Simulation summary

| Crystal | Space group | System | Method | Remark | Volume [Å³/atom] | experiment |
|---|---|---|---|---|---|---|
| monoclinic Si4CSn3 | Pm | - | DFT-PBEsol | - | 21.6 | - |
| rhombohedral ordered Mg0.2Zn0.8S | R3m | - | BLYP | - | 22.2 | - |
| PdNiGe2 | Pmn21 | - | DFT-PBE | - | 15.2 | - |
| tetragonal ordered HgS0.25Se0.25Te0.5 | P-42m | - | DFT-PBEsol | - | 30.8 | - |
| trigonal InBNSb | P3m1 | - | DFT-PBEsol | - | 17.1 | - |
| SnSi3O8 | Pmm2 | -1% uniaxial strain along [001] | PET-MAD-S 1.6 (machine-learned potential) | - | 8.8 | - |
| rhombohedral PdIr | R-3m | biaxially strained by -1.2% in the (0001) plane | PET-OMat-S (machine-learned potential) | - | 14.6 | - |
| trigonal PdAu6AgIn2 | P3m1 | - | DFT-PBE | - | 20.7 | - |
| defect stannite zinc indium selenide | - | - | PBEsol+D3 | - | 25.5 | ZnIn2Se4 (I-4): volume = 26.60 Å³/atom (diffraction) |
| Pd2GeSi | P21/m | - | PET-OMat-S (machine-learned potential) | - | 15.9 | - |
| ScGaO3 | Cm | - | SevenNet-l3i5 (machine-learned potential) | - | 11.6 | - |
| rhombohedral niobium(IV) sulfide | R3m | at a pressure of 8 GPa | GFN1-xTB (tight binding) | - | 14.4 | - |
| rhombohedral Mn3Fe8Co | R32 | uniaxial [1-100] strain of -0.75% | DFT-PBEsol | - | 9.9 | - |
| orthorhombic ZrGeTe4 | Cmc21 | uniaxial [001] strain of -2.4% | PET-MAD-S 1.6+D3(BJ) (machine-learned potential) | - | 29.3 | unstrained ZrGeTe4 (Cmc21): volume = 29.04 Å³/atom (150 K, diffraction) |
| hexagonal MoSSe | P-6m2 | at a pressure of 2 GPa | PBE+D3(BJ) | - | 17.8 | - |
| LuNbO2Se2 | P-4m2 | at 4 GPa | DFT (LDA) | - | 17.4 | - |
| orthorhombic sodium ferrate(V) | Pmn21 | biaxially strained by -0.8% in the (001) plane | MACE-MPA-0 (machine-learned potential) | - | 13.2 | - |
| Mn2GaO4 | Fd-3m | - | PBE+U | - | 11.4 | - |
| orthorhombic TaVW2S8 | Pmm2 | - | DFT (LDA) | doubtful | 17.0 | - |
| Pd | Fm-3m | - | DFT (r2SCAN) | - | 15.1 | volume = 14.71 Å³/atom (diffraction) |
| orthorhombic TlGaSeTe | Fmmm | uniaxial [100] strain of -1.6% | PET-OMAD-S (machine-learned potential) | - | 27.4 | - |
| Sr2NbZrO6 | P4/mmm | at 12 GPa | PET-OMat-S (machine-learned potential) | - | 13.2 | - |
| orthorhombic TaVN2 | Imm2 | - | PW91 | - | 9.9 | - |
| InGaO3 | R3c | +3% biaxial strain in the (0001) plane | DFT-PBEsol | - | 11.4 | unstrained InGaO3 (P63/mmc): volume = 11.42 Å³/atom (diffraction) |
| monoclinic Co4B3 | C2/c | - | MACE-MPA-0 (machine-learned potential) | - | 8.3 | - |
| cubic barium metastannate | - | - | DFT-PBE | - | 14.5 | volume = 13.87 Å³/atom (diffraction) |
| rhombohedral ordered In0.5Ga0.5P0.5As0.5 | R3m | - | DFT (r2SCAN) | - | 24.3 | - |
| Li2TaNbS6 | R3 | -1% biaxial strain in the (0001) plane | PET-MAD-S 1.6 (machine-learned potential) | - | 18.9 | - |
| hexagonal CdSiS2 | P-6m2 | - | rev-vdW-DF2 | - | 22.1 | - |
| trigonal Ba2TiNbS6 | P-3m1 | uniaxial [1-100] strain of -1.6% | DFT-PBEsol | - | 22.2 | - |
| CdGe2Cl6 | P-3m1 | - | optB88-vdW | - | 25.7 | - |
| hexagonal W3VS8 | P-6m2 | biaxially strained by -0.75% in the (0001) plane | PBE+D3(BJ) | - | 17.0 | - |